[RPBE] CuSnO₂, two-dimensional crystal, ε_biax = +1.6% in plane (remark: without LO-TO splitting): highest-frequency Γ mode without LO–TO splitting = 458 cm^-1
[PBE] Na3GdBr6 (R3), +1.5% uniaxial strain along [0001], other dimensions held: mean nearest-neighbor separation = 2.894 Å, shortest bond length from Br to its first coordination sphere = 2.846 Å, distance from Br to its farthest first-shell neighbor = 3.138 Å
[optB88-vdW] GaAlBi₂ (P4̄m2) (remark: doubtful): C44 = 22.13 GPa, Poisson's ratio (Hill) = 0.285, longitudinal wave velocity of the polycrystalline aggregate = 3.098 km s⁻¹, v_t (polycrystal) = 1.699 km s⁻¹, θ_D^el = 174.6 K
[HSE06@PBE] GaAlO₃ (R3̄), ordered R3̄ structure with 25% unlike-atom pairs: computed bandgap energy = 5.48 eV; vs experiment: GaAlO3 (alloy, R-3c): band gap 6.45 eV (film, XPS energy-loss onset)
[PBE] antifluorite Na₂Te, under uniaxial strain of +2.4% in the [111] direction: cell parameter a = 7.372 Å, theoretical density = 2.879 g/cm³, mean nearest-neighbor separation = 3.178 Å, shortest bond length from Na to its first coordination sphere = 3.178 Å, distance from Na to its farthest first-shell neighbor = 3.236 Å, average strain perpendicular to the loading direction = -0.555 %; vs experiment: unstrained Na2Te (antifluorite, Fm-3m): a = 7.314 Å; unstrained Na2Te (fluorite, Fm-3m): density 2.93 g/cm³ (X-ray)
[EAM (force field)] Co3Fe (Pm-3m): G_VRH = 50.41 GPa, modulus of elasticity (Hill average) = 136.9 GPa, C11 = 184.7 GPa, C12 = 149.0 GPa, C44 = 97.75 GPa, Poisson's ratio (Hill) = 0.358
[PET-MAD-S 1.6 (machine-learned potential)] In₄PAs₂Sb (P3m1): G_VRH = 24.95 GPa, modulus of elasticity (Hill average) = 64.95 GPa, C11 = 88.32 GPa, C12 = 39.95 GPa, C13 = 31.62 GPa, C33 = 108.4 GPa
[PBE] WMo₇N₈ (Cm): volume per atom = 10.2 Å³ per atom
[PBE] GaP (R3̄m): volume per atom = 21.4 Å³ per atom; vs experiment: GaP (F-43m): volume 20.24 Å³/atom (diffraction)
[LDA] PdP₂ (C2/c), biaxial ε_∥ = +1%, (001) plane: strain energy = 2.155 meV atom⁻¹, ⟨σ_∥⟩ (tension positive) = 2.120 GPa
[SevenNet-l3i5 (machine-learned potential)] HfZr₃O₈ (Immm): bulk modulus = 199 GPa
[PBE] RhCuAl₄ (Cmmm): lowest zone-center optical phonon frequency (negative if imaginary) = -108.5 cm^-1
[PBEsol] Cd₆Se₅Te (R3), under uniaxial strain of +2% in the [0001] direction: average strain perpendicular to the loading direction = -0.626 %
[r2SCAN] CsO₃Cl (Pnma), biaxial ε_∥ = +3.6%, (001) plane: volume per atom = 22.7 Å³ per atom; vs experiment: unstrained CsO3Cl (R3m): volume 19.67 Å³/atom (298 K, diffraction)
[LDA] wurtzite AgBr: volume per atom = 27.6 Å³ per atom; vs experiment: AgBr (Fm-3m): volume 24.04 Å³/atom (diffraction)
[PBE] WMo (R3̄m), P = 6 GPa: mean density of states in a window of roughly ±0.2 eV centred on E_F = 0.762 states/eV per atom, Fermi velocity averaged over the Fermi surface = 6.796 10⁵ m/s
[PBE] NaNbO3 (R3c): volume per atom = 12.4 Å³ per atom; vs experiment: volume 11.93 Å³/atom (84 K, diffraction)
[PBEsol] NaLaMn₂O₆ (P4/mmm), under uniaxial strain of +0.8% in the [110] direction (remark: not the ground state): volume per atom = 10.7 Å³ per atom
[WC] D03 Fe₃Ga, P = 5 GPa: magnetic moment per atom = 1.45 μ_B/atom
[r2SCAN] SnGeO₂, two-dimensional crystal (remark: doubtful): CBM depth below vacuum = 3.57 eV
[r2SCAN] CoZrP2 (P4/nmm) (remark: without LO-TO splitting): highest-frequency Γ mode without LO–TO splitting = 391 cm^-1
[MS2] diamond-cubic Ge (Fd-3m): computed direct band gap = 0.474 eV
[HSE06@PBE] Ge₂As₂Te₅ (P3̄m1), biaxial ε_∥ = -2.4%, (0001) plane: computed direct band gap = 0.563 eV
[PBE] HfWO5 (Pm), +1.5% biaxial strain in the (100) plane: cell parameter a = 3.896 Å, b-axis length = 3.883 Å, c-axis lattice parameter = 6.759 Å, theoretical density = 7.319 g/cm³, mean nearest-neighbor separation = 1.915 Å, shortest bond length from O to its first coordination sphere = 1.802 Å
[PBE] Cd₂STe (P3m1), ordered P3m1 structure with 12% unlike-atom pairs (remark: doubtful: it includes the strain energy of another functional's geometry): formation energy per atom = -0.50 eV/atom
[SevenNet-l3i5+D3(BJ) (machine-learned potential)] MgCd₃S₂Se₂ (Cm), biaxial ε_∥ = -3%, (001) plane: volume per atom = 25.6 Å³ per atom
[LDA] TiVO₄ (I4̄m2), input structure: Imm2 (remark: doubtful: it includes the strain energy of another functional's geometry): formation energy per atom = -3.03 eV/atom
[PBEsol] FeNiO₂ (C2/m), biaxial ε_∥ = +2%, (100) plane (remark: doubtful): mean density of states in a window of roughly ±0.4 eV centred on E_F = 0.804 states/eV per atom
[GFN1-xTB (tight binding)] MoSeS (C2/m) (remark: doubtful: it relaxed to a cell whose proportions differ from the given one's by over 8%): computed direct band gap = 1.266 eV
[LDA] CdI2-type PtSe₂ (remark: without LO-TO splitting): highest-frequency Γ mode without LO–TO splitting = 225 cm^-1
[LDA] ReMoO6 (P4/mmm): formation energy per atom = -2.11 eV/atom
[PBE] TiSiTaC₃ (C222): volume per atom = 12.7 Å³ per atom